At the derived from a Pourbaix diagram (r2SCAN+U, with tabulated energies of ions and oxides) level, bismuth manganese trioxide [C2/c] shows a maximum Pourbaix decomposition energy per Mn atom at pH 0 from 1.23 to 1.8 V of 2.17 eV.

At the G0W0@r2SCAN level, BiPbTe4 [P-3m1] (start: r²SCAN) shows a G0W0-corrected r2SCAN minimum direct band gap of 0.79 eV and an energy of the minimum direct gap above Eg in r²SCAN-based G₀W₀ of 0.00 eV.

At the r2SCAN level, cobalt(IV) oxide [I4/m] shows a mean atomic volume of 10.3 A^3/atom. In the lab, CoO2 (Cm) shows a volume of 10.12 Å³/atom (diffraction).

According to r2SCAN, NaMoO3 [Pm-3m] has a mean atomic volume of 11.6 A^3/atom.

At the r2SCAN level, Ir2RuB2 [R3m] (treated as non-magnetic) shows a heat of formation of -0.23 eV/atom.

At the PBE level, VSnCsSe4 [P21] shows a heat of formation of -0.77 eV/atom.

At the r2SCAN level, SnCuY2Sb4 [I-42m] shows a mass density of 6.81 g cm⁻³, an E_hull (compound itself excluded from the hull) of 240 meV/atom, a cohesive energy of the solid of 3.66 eV/atom and a density of states at the Fermi level of 0.47 per eV per atom.

At the HSEsol level, Mg3CdSe4 [I-42m] shows a theoretical E_gap of 2.98 eV.

According to r2SCAN, Co4As3S5 [R3] has a maximum on-site magnetic moment of 0.42 μ_B, a saturation magnetic polarisation Js of 0.07 T, a modulus of the electron spin polarization P(EF) of 100 % and an energy of the lowest non-ferromagnetic order relative to the ferromagnetic state of 6 meV per magnetic atom.

According to r2SCAN+rVV10, lanthanum(III) iodide [Cmcm] has a mass density of 5.52 g cm⁻³ and a cohesive energy of the solid of 3.92 eV/atom. Experimentally, it has a density of 5.6 g/cm³ (orthorhombic, 298 K) and a cohesive energy of 3.67 eV per atom (heats of formation).

According to r2SCAN, Hg2La [P6/mmm] (treated as non-magnetic) has a bulk elastic modulus of 55 GPa.

At the r2SCAN+U level, MgCrVO4 [P4122] (element: Li) shows a maximum strain on full Li insertion of 0.9 %, an average Li insertion potential of 1.33 V and a theoretical specific capacity for lithium insertion of 135 mAh/g.

According to r2SCAN, Ca2SrTeO6 [P21] has a mean atomic volume of 13.5 A^3/atom.

At the r2SCAN+rVV10 level, VTiBr2Cl2 [P2/c] shows a mean atomic volume of 23.4 A^3/atom.

At the r2SCAN+rVV10 level, β-tellurium(VI) oxide shows a Raman shift of the strongest line above 50 cm⁻¹ of 348 cm^-1, a differential Raman cross-section per unit volume of the most intense peak above 50 cm⁻¹ of 1240.8 10⁻⁹ per cm and steradian, a differential Raman cross-section per unit volume summed over all non-LO lines above 50 cm⁻¹ of 1288.6 10⁻⁹ per cm and steradian, an area of the dominant Raman line normalised to that of the whole spectrum of 96 % and a highest Γ-point phonon frequency without LO–TO splitting of 849 cm^-1.

According to r2SCAN, MoLa2O6 [I-42m] has a magnetization M of 0.00 μB/atom.